Simulation summary

rock-salt YN [Fm-3m] by hybrid DFT (HSE06) -> calculated least direct gap 1.56 eV; vs measured: smallest direct gap 1.45 eV (powder, optical absorption edge)